First-principles data

| crystal | space group | system | lab value | method | remark | result |
|---|---|---|---|---|---|---|
| Ir₈Sc₇K₁₅O₃₀ | C2/m | - | - | HSE06 hybrid DFT | - | atomic volume 13.2 Å³/atom |
| VMo7Ge6Si10 | Pmma | - | - | r2SCAN meta-GGA | - | bulk modulus B0 196 GPa |
| Cd₂Ca₂As₂Se | R3̄m | - | - | HSE06 hybrid DFT | - | calculated Eg^dir 1.69 eV |
| Zn4FeAlO7 | P2/m | - | - | r2SCAN+U | - | atomic volume 16.9 Å³/atom |
| Mn₃Si₅ | P4̄n2 | - | - | HSE06 hybrid DFT | - | calculated band gap 0.00 eV |
| SrB₄O₇ | Pmn2₁ | - | - | HSE06 with spin-orbit coupling where it matters, over all directions | - | effective mass of electrons 1.29 m_e |
| AlCd₂CuTe₄ | I4̄2m | - | - | r2SCAN meta-GGA | - | ρ_calc 5.51 g/cc; decomposition energy ΔEd (compound minus competing phases) 15 meV per atom; cohesive energy 2.82 eV/atom |
| CrSe₂(0001) surface | P3̄m1 | - | - | RPBE | on (0001), next to Se | dissociative adsorption barrier of gas-phase O₂ (RPBE) 1.51 eV; RPBE transition-state energy for O₂ dissociation 1.51 eV; dissociative chemisorption energy of O₂ with fragments on neighbouring sites at the RPBE level 0.57 eV |
| Sc2CSe | P63/mmc | (10-12) surface | - | r2SCAN meta-GGA | on (10−12), with the saddle 0.76 eV below the gas | activation barrier Ea for dissociative adsorption of NH₃(g) calculated with the r2SCAN functional 0.00 eV |
| Mg₆Bi₂O₉ | Aem2 | - | - | r2SCAN+U | - | net magnetization 0.00 μB/atom |
| arsenopyrite-type FeAsSe | - | - | band gap = 0.6 eV (Arrhenius slope of resistivity), band gap = 0.6 eV (arsenopyrite type, ceramic, thermal gap, from resistivity at 600-900 K, resistivity vs temperature) | HSE06 hybrid DFT | - | calculated Eg^dir 1.30 eV; calculated Eg^SOC 1.13 eV |
| Nb₂AuPd₃Te₁₂ | C2/m | - | - | r2SCAN+rVV10 | - | E_f -0.35 eV/atom |